{"formula": "C6H12N2S4", "sg": "P-1", "xc": "mTASK", "remark": "doubtful", "conduction-band effective mass [m_0]": 0.76}
{"formula": "ScSb", "sg": "Pm-3m, #221", "xc": "vdW-DF-cx", "average volume per atom [Å3/atom]": 23.4, "measured": "ScSb (Fm-3m): volume 25.14 Å³/atom (diffraction)"}
{"formula": "C10H6I6N2O2", "sg": "P-1, #2", "xc": "HSE06+D3(BJ)", "computed band gap [eV]": 2.36}
{"formula": "BaAgCuSb2", "sg": "P4/nmm, #129", "xc": "PET-MAD-S 1.6 (machine-learned potential)", "minimum optical phonon frequency ω_min at the Γ point (imaginary modes negative) [cm⁻¹]": 33.92}
{"formula": "ordered Cd0.125Hg0.375Mg0.5S0.25Se0.75", "sg": "Cm, #8", "case": "-1% uniaxial strain along [010]", "xc": "PBEsol", "average volume per atom [Å3/atom]": 26.5}
{"formula": "LuVBiO", "sg": "Pmma, #51", "xc": "PBEsol", "ω_max(Γ) of the simulation cell [cm⁻¹]": 572.1, "maximum site-projected spin moment [μ_B]": 1.854}
{"formula": "Re4Fe7RhSi4", "sg": "P-43m", "xc": "r2SCAN", "enthalpy of formation [eV/atom]": 0.06}
{"formula": "OsSb6O12", "sg": "R-3, #148", "xc": "r2SCAN+D3(BJ)", "crystallographic density Dx [g cm⁻³]": 6.534, "average nearest-neighbour interatomic distance [Å]": 1.973}
{"formula": "VF4", "sg": "P21/c", "case": "spins alternating (001) planes", "xc": "r2SCAN", "maximum site-projected spin moment [μ_B]": 0.967}
{"formula": "RuGe4", "sg": "P3121, #152", "xc": "HSE06", "computed band gap [eV]": 0.00}
{"formula": "Ca2FePtO6", "sg": "R-3, #148", "xc": "PBEsol+DMFT", "long-time d-shell moment in the paramagnet (maximum over sites) [μ_B]": 3.787, "maximum equal-time d-shell moment [μ_B]": 3.944}
{"formula": "Y3Si2C2", "sg": "I4/mmm", "xc": "r2SCAN", "enthalpy of formation [eV/atom]": -0.62}